According to HSE, rhombohedral TiFe₂NiO₆ (R3, No. 146) has a largest atomic moment of 3.99 μB and a magnetisation of 0.93 T.

According to r²SCAN, orthorhombic Pd₅Gd₂Se₂S₆ (C222, No. 21) has a largest atomic moment of 6.97 μB, a magnetisation of 0.00 T and a lead of parallel spins over the best other order of -2 meV per magnetic atom.

At the r²SCAN level, Zr2FeH3 (P63/mmc) shows a largest atomic moment of 2.38 μB, a magnetisation of 0.22 T, a size of the spin polarisation at Fermi level of 15 % and a lead of parallel spins over the best other order of 35.3 meV per magnetic atom.

According to r2SCAN+U, monoclinic FePO₄ (Cc, No. 9) has a largest atomic moment of 3.85 μB, a magnetisation of 0.00 T and a lead of parallel spins over the best other order of -16 meV per magnetic atom. When FePO4 (Pnma) is measured, the ordered moment is 4.15 μB (for Fe, at 2 K, by neutron diffraction, on a powder).

According to r²SCAN, CrMoF6 (P21/c) has a largest atomic moment of 2.37 μB, a magnetisation of 0.00 T and a lead of parallel spins over the best other order of -17 meV per magnetic atom.

According to r2SCAN+rVV10, hexagonal Bi₂OsGd₆ (P-62m, No. 189) (remark: the magnetic order is undecided) has a largest atomic moment of 7.49 μB, a magnetisation of 2.16 T, a size of the spin polarisation at Fermi level of 30 % and a lead of parallel spins over the best other order of 63 meV per magnetic atom.

According to r2SCAN+U, cubic TiFeLaBaO₆ (F-43m, No. 216) has a largest atomic moment of 3.99 μB, a magnetisation of 0.00 T and a lead of parallel spins over the best other order of -20 meV per magnetic atom.

At the r2SCAN+U level, tetragonal WVSr₂O₆ (I4/m, No. 87) shows a largest atomic moment of 1.49 μB, a magnetisation of 0.00 T and a lead of parallel spins over the best other order of -29 meV per magnetic atom.